ThHf2O6 in Pnma by hybrid DFT (HSE06) -> magnetic moment per atom 0.0 Bohr magnetons per atom
double perovskite Ba2DyTaO6 in I4/m, #87 by DFT (r2SCAN) -> ε_∞ (r2SCAN) 4.28
KTi4SiO2Te2 in P4/mmm by DFT (r2SCAN) -> V/N 20 Å3/atom
monoclinic Cs3 Sb4 Sn2 Ta18 W12 in C2/m, #12 by r²SCAN+rVV10 -> shear modulus 31 GPa, modulus of elasticity in tension 81 GPa
monoclinic Ba8 S3 Sb2 Te2 in C2/m, #12 by r²SCAN+rVV10 -> V/N 41 Å3/atom
Y8Ge5Sb in I-4 by r²SCAN+rVV10 -> formation energy -1.1 eV/atom
orthorhombic Pd1 Se1 Si1 in Pca21, #29 by r²SCAN+rVV10 -> crystallographic density D_x 6.68 g cm⁻³, signed distance to the hull of all other phases (positive above) 120 meV per atom, cohesive energy 4.46 eV/atom
Sc2RuPt in Fm-3m, (111) surface by DFT (r2SCAN) -> vacuum work function 3.8 eV
tetragonal Al1 Ga1 Gd1 Lu1 O6 in I41/a, #88 by hybrid DFT (HSE06) -> V/N 12 Å3/atom
monoclinic La4 O28 Rb4 Ta7 Tc1 in Cm, #8 by r²SCANh -> computed E_g (with SOC) 1.66 eV, crystallographic density D_x 6.74 g cm⁻³, signed distance to the hull of all other phases (positive above) 21 meV per atom
monoclinic CoGe in C2/m by DFT (r2SCAN) -> shear modulus 96 GPa, modulus of elasticity in tension 241 GPa
orthorhombic Al1 Li1 Mg2 O4 in Pmc21, #26, (010) surface plane by DFT (r2SCAN) -> surface energy per unit area 1.5 J m-2
cubic Li1 O4 Rh2 in Fd-3m, #227 by DFT (r2SCAN) -> formation energy -1.2 eV/atom
monoclinic double perovskite Sr2YNbO6 by hybrid DFT (HSE06) -> computed direct band gap 4.92 eV; vs expt.: band gap = 3.9 eV (powder, diffuse reflectance)
monoclinic Al4 As1 In2 P5 in Cm, #8 by r²SCAN+rVV10 -> magnetic moment per atom 0.0 Bohr magnetons per atom
rhombohedral Pt3 Re1 in R-3m, #166 by DFT (r2SCAN) -> V/N 15 Å3/atom
monoclinic Ag7 F48 Mn1 Si1 V7 in C2/m, #12 by DFT (r2SCAN) -> V/N 15 Å3/atom
NaAg7MnGa7O8S8 in P1 by DFT (r2SCAN) -> formation energy -1.1 eV/atom
Y10O9(O2)6 in P-1 by r²SCAN+rVV10 -> shear modulus 60 GPa, modulus of elasticity in tension 161 GPa
B2 CsI, Te at the I position (Te_{I}) by the study of a defect (r²SCAN+rVV10, against HSE06's band edges) -> formation energy of the defect with the Fermi level at mid-gap, under growth conditions that favour it 0.59 eV
monoclinic Cr4 La11 N20 Th1 in C2, #5 by DFT (r2SCAN) -> crystallographic density D_x 7.02 g cm⁻³, signed distance to the hull of all other phases (positive above) 0 meV per atom, cohesive energy 5.84 eV/atom, N(E_F) 0.19 per eV per atom
monoclinic Al3 I6 Sb1 in P21, #4, Be at the Al position (Be_{Al}) by the study of a defect (r²SCAN+rVV10, against HSE06's band edges, with one trapped carrier's self-interaction removed) -> formation energy of the defect with the Fermi level at mid-gap, under growth conditions that favour it 0.33 eV
rhombohedral Al1 Fe1 La2 O6 in R-3, #148 by hybrid DFT (HSE06) -> V/N 11 Å3/atom
tetragonal Cr3 Mn10 Si5 in I4mm, #107 by DFT (r2SCAN) -> bulk modulus 121 GPa
tetragonal Co3 Ni1 Pt5 in I4mm, #107 by DFT (r2SCAN) -> bulk modulus 230 GPa
tetragonal Cl2 Dy1 La1 O2 in P4mm, #99, (102) surface plane by r²SCAN+rVV10 -> surface energy per unit area 0.8 J m-2
triclinic O8 Sb1 Zr3 in P1, #1 by DFT (r2SCAN) -> crystallographic density D_x 5.94 g cm⁻³, signed distance to the hull of all other phases (positive above) 31 meV per atom, cohesive energy 6.68 eV/atom
tetragonal Ag2 Li1 S4 V1 in I-4, #82 by r²SCAN+rVV10 -> V/N 21 Å3/atom
orthorhombic Cd1 Cu24 O32 Sr7 in Cmmm, #65 by r²SCAN+U -> bulk modulus 101 GPa
NaLiZnB2O5 in P-1 by DFT (r2SCAN) -> computed band-gap energy 4.5 eV
Ta5SeS in I4mm by r²SCAN+D4 -> bulk modulus 88 GPa
Mn5Fe2Co12 in R3 by DFT (r2SCAN) -> computed band-gap energy 0.0 eV